| compound | symmetry | case | functional | remark | result | experiment |
|---|---|---|---|---|---|---|
| Pt8GeSi7 | Cm | - | GGA-PBEsol | - | density 12.62 g/cm³; mean distance to the nearest neighbour 2.425 Å; lattice constant a 11.87 Å; lattice constant b 7.249 Å; lattice constant c 5.597 Å; β of the conventional cell 90.09 ° | - |
| LiMnVF6 | P42nm | - | GGA-PBEsol | - | volume 11 Å³ per atom | volume 11.72 Å³/atom (293 K, diffraction) |
| Ta2Mo4Fe7 | R-3m | - | GGA-PBE | - | energy of formation -0.1 eV per atom | - |
| Ge5Si3 | R3m | +3% biaxial strain in the (0001) plane, other dimensions held | LDA | doubtful | energy relative to the unstrained cell 22.68 meV/atom | - |
| WC-type NbN | - | biaxial ε_∥ = -1.2%, (10-10) plane | PET-OMat-S (machine-learned potential) | - | lowest optical phonon at the zone centre (negative if imaginary) 530.4 cm⁻¹ | - |
| CoPtPdNi | Pm | +1% biaxial strain parallel to (001), zero out-of-plane strain | GGA-PBE | - | net moment 0.9 μB per atom | - |
| NiSe | Fm-3m | biaxial ε_∥ = +1.5%, (001) plane | PW91 | - | theoretical band gap 0.0 eV | - |
| Co2Ni2SiGe | P3m1 | - | GGA-PBE | doubtful | energy of formation -0.2 eV per atom | - |
| Al2SbAs | P-4m2 | - | GGA-PBE | - | energy of formation -0.3 eV per atom | - |
| ScSi2TaO8 | I-4 | - | MACE-MPA-0 (machine-learned potential) | - | energy of formation -3.0 eV per atom | - |
| Sn2TiTaO6 | Pmm2 | biaxial ε_∥ = +1%, (001) plane | r²SCAN | - | volume 13 Å³ per atom | - |
| ZnRuP2 | R3m | at the lattice parameters of CdRuP2 | GGA-PBEsol | - | mean distance to the nearest neighbour 2.309 Å; mean distance from the Zn site to its 4 nearest neighbours 2.439 Å | - |